Computed values

Compound	Symmetry	Case	Theory	Remark	Result	measured
ScCu2InO4	#164	-	GGA-PBE	-	volume 13.7 Å³/atom	-
HfMoN2	#58	+1% uniaxial strain along [010]	PET-OMAD-S (machine-learned potential)	-	volume 10.8 Å³/atom	-
zinc telluride	#181	-	LDA	-	volume 25.2 Å³/atom	ZnTe (F-43m): volume = 28.08 Å³/atom (diffraction)
HoNiSn3Sb	#65	-	GGA-PBE	-	volume 23.7 Å³/atom	-
CdSiSe2	#187	-	LDA (VWN)	doubtful	electronic density of states near the Fermi level (within about 0.2 eV) 0.084 states/eV per atom	-
Sn2NCl	#166	-	LDA	-	E_form -0.41 eV/atom	-
SnHf2N4	#74	-	PBE0@PBE	-	computed band gap E_g 3.22 eV	-
BaSc2Zr	#187	on the lattice of BaY2Zr	TPSS	doubtful	average v_F 2.013 10⁵ m/s	-
WMoGeSi3	#8	-	r²SCAN	doubtful: it includes the strain energy of another functional's geometry	E_form -0.27 eV/atom	-
CaZrO2I2	#99	at 1 GPa	GGA-PBEsol	-	electron effective mass 0.74 mₑ	-
HfTiV2O8	Cmm2	-1.2% uniaxial strain along [100]	GGA-PBE	doubtful: the average over energy may be far from the value at the Fermi level itself, and can even change the other way	spin polarisation in the vicinity of the Fermi level 94.49 %	-
CaMgS2	#166	-	GGA-PBE	-	density 2.605 g cm⁻³; mean nearest-neighbour distance 2.699 Å; a-axis length 3.871 Å; unit-cell parameter c 18.94 Å; average nearest-neighbor distance at the 6-coordinate Ca site 2.815 Å	-
SnSi3O8	#65	Cmmm order	HSE	-	computed band gap E_g 5.36 eV	-
KLaZrNbO6	F-43m	-	GGA-PBEsol	-	electronic density of states near the Fermi level (within about 0.2 eV) 0.244 states/eV per atom	-
VFeCoGe	F-43m	-2.25% uniaxial strain along [111]	GGA-PBE	-	a-axis length 5.743 Å; density 8.362 g cm⁻³; mean nearest-neighbour distance 2.427 Å; smallest first-neighbour distance of germanium 2.435 Å; longest Ge–neighbour distance in the first coordination sphere 2.504 Å; ⟨ε_⊥⟩ 0.648 %	-
CrVBi2	#164	-0.8% biaxial strain in the (0001) plane	GGA-PBEsol	-	a-axis length 4.023 Å; unit-cell parameter c 6.162 Å; density 10.01 g cm⁻³; mean nearest-neighbour distance 2.780 Å; smallest first-neighbour distance of bismuth 2.772 Å; longest Bi–neighbour distance in the first coordination sphere 2.802 Å	-